Calculated properties

PET-OMat-S (machine-learned potential) gives Lu6MnAs2 (P-62m, hexagonal) a stiffness matrix element C44 of 52.48 GPa, a Voigt-Reuss-Hill Poisson ratio ν_VRH of 0.269, an aggregate compressional wave velocity V_P of 3.265 km/s, a polycrystalline transverse sound velocity of 1.835 km/s and a Debye characteristic temperature from elastic data of 213.0 K.

HSE06 predicts that Y2Mn2Ga2C (C2/m, monoclinic) (remark: doubtful: it includes the strain energy of another functional's geometry) has a heat of formation of -0.4 eV atom⁻¹.

PBEsol predicts that calcium metaniobate (CaNb2O6) (C2/m, monoclinic) has an atomic volume of 14 Å3/atom. In the lab, CaNb2O6 (Pbcn) shows a volume of 12.41 Å³/atom (diffraction).

WC gives Sr2MgTe3 (P-3m1) a stiffness matrix element C13 of 30.24 GPa, a stiffness matrix element C33 of 67.86 GPa, a stiffness matrix element C44 of 30.74 GPa, a Voigt-Reuss-Hill Poisson ratio ν_VRH of 0.266, an aggregate compressional wave velocity V_P of 3.832 km/s and a polycrystalline transverse sound velocity of 2.163 km/s.

LDA gives TiMoSe4 (Cmm2, orthorhombic) (at the lattice parameters of WMoSe4) a calculated electronic band gap of 0.0 eV.

MACE-MPA-0 (machine-learned potential) gives SrPd2Si2 (P4/nmm) a heat of formation of -0.7 eV atom⁻¹.

r2SCAN predicts that Pt4Co4Ga (I4/mmm) has a heat of formation of -0.2 eV atom⁻¹.

LDA predicts that TaMnIr6 (P4/mmm) (spins 120° spiral) has a highest spin moment of any atom of 2.694 Bohr magnetons.